Simulation summary

Task: estimate the optB86b-vdW result for Sr2ZrRuO6 in I4/m.
Answer: magnetic moment per atom 0.20 μB/atom

Q: What does SevenNet-0 (machine-learned potential) give for Rb2ZnSeSO6 in R-3m?
A: The bulk modulus B_0 is 44 GPa.

Experimentally, YTaO4 (C2/c) has a band gap of 5.0 eV (transmittance).
Q: What does HSE06@PBE give for M-yttrium tantalate in C2/c?
A: The computed direct band gap is 6.049 eV.

Task: estimate the optB88-vdW result for Ga2In2AsSb3 in Pm (-3% equibiaxial strain in (100)).
Answer: V/N 30.0 Å³/atom